Calculated properties

| Compound | Space group | System | Functional | Remark | Result | observed |
|---|---|---|---|---|---|---|
| Heusler FeCo2Si | - | biaxial ε_∥ = +1%, (001) plane | PBE | - | net magnetic moment μ 1.36 μB/atom | unstrained FeCo2Si (full Heusler, Fm-3m): saturation moment per atom 1.48 μB |
| NaPF6 | R-3, no. 148 | - | PBEsol | - | calculated band-gap energy 7.40 eV | - |
| beta-Sb2Te3 | - | - | PET-OMAD-S+D3(BJ) (machine-learned potential) | - | V/N 28.4 Å³/atom | Sb2Te3 (R-3m): volume 31.24 Å³/atom (diffraction) |
| MnGaAlTe4 | - | 2D form | PBE | - | net magnetic moment μ 0.64 μB/atom | - |
| Ge3TiO8 | Immm, no. 71 | fixed Ge3SiO8 cell | PBEsol | - | harmonic average of the effective mass of holes over crystal directions 1.341 m_0 | - |
| WReS2Se2 | R3m, no. 160 | - | PBE+D3(BJ) | - | E_form -0.49 eV/atom | - |
| CuGaSe2 | P6_3/mmc, no. 194 | biaxial ε_∥ = -1.5%, (0001) plane | MACE-MPA-0 (machine-learned potential) | - | total energy per atom referenced to zero strain 2.996 meV/atom; mean in-plane normal stress in the tension-positive convention -1.406 GPa | - |
| Zr2Se3S | - | 2D form | LDA | - | ionization energy 5.78 eV | - |
| MgLu2O4 | I4/mmm, no. 139 | - | r2SCAN | - | V/N 11.5 Å³/atom | - |
| LaSc2N3 | P-3m1, no. 164 | - | PBEsol | - | frequency of the lowest Γ-point optical mode (negative values denote imaginary frequencies) 79.48 cm⁻¹ | - |
| TiZr2Ta5Si4 | Cmm2, no. 35 | - | r2SCAN | - | calculated density 10.35 g/cm3; mean NN distance 2.631 Å; lattice parameter a 5.104 Å; b lattice parameter 8.954 Å; unit-cell parameter c 8.758 Å; average distance from the Ti site to its 15 nearest neighbors 3.053 Å | - |
| MgZnO2 | P3m1, no. 156 | - | SevenNet-l3i5 (machine-learned potential) | - | V/N 12.3 Å³/atom | - |
| Sr2PdO3 | Immm | +2% uniaxial strain along [001] | r2SCAN | - | total energy per atom referenced to zero strain 3.984 meV/atom; stress along the uniaxial loading direction (positive for tension) 4.241 GPa | - |
| Pt4Ni4GeSi7 | Pm, no. 6 | biaxial ε_∥ = -3.6%, (001) plane | LDA | - | N(E) within ~0.4 eV of E_F 0.316 states/eV per atom | - |
| Mn3S2Se | I-4m2, no. 119 | biaxial ε_∥ = -2.4%, (001) plane | PET-OMat-S (machine-learned potential) | not the ground state | total energy per atom referenced to zero strain 4.240 meV/atom; mean in-plane normal stress in the tension-positive convention -1.154 GPa | - |
| MgCu2VO4 | P-6m2, no. 187 | - | PBE | - | V/N 11.7 Å³/atom | - |
| LuAlO3 | P6_3/mmc, no. 194 | -1.5% biaxial (10-10) strain at constant perpendicular cell length | r2SCAN | - | mean NN distance 1.902 Å; minimum first-shell coordination distance d_min of Al 1.796 Å; longest Al–X distance (X = first-shell neighbor) 1.944 Å | - |
| GaAlN2 | Pmn2_1, no. 31 | +2.4% axial strain in the [100] direction | PBE | - | calculated band-gap energy 2.72 eV | - |
| LuNbO4 | P21 | - | PBEsol | - | calculated density 7.981 g/cm3; mean NN distance 2.013 Å; lattice parameter a 5.114 Å; b lattice parameter 5.149 Å; unit-cell parameter c 5.309 Å; β (conventional cell) 98.85 deg | - |
| MgSc2HfO6 | Imm2, no. 44 | - | r2SCAN | - | electron effective mass m* 0.95 m_0 | - |
| 4H-SiC | - | starting from the P63mc structure | HSE06@PBE | - | calculated band-gap energy 3.17 eV | band gap 3.25 eV (4H, 300 K) |
| Ru5Ni | P-6m2, no. 187 | - | SevenNet-0 (machine-learned potential) | - | bulk elastic modulus 281 GPa | - |
| CrPAs | C2/m | +1.5% shear strain between [010] and [001] | PBEsol | - | mean NN distance 2.344 Å; minimum first-shell coordination distance d_min of As 2.446 Å; longest As–X distance (X = first-shell neighbor) 2.796 Å | - |
| rock-salt GaP | Fm-3m, no. 225 | - | HSEsol | - | calculated band-gap energy 0.00 eV | GaP (cubic, F-43m): band gap 2.26 eV (300 K) |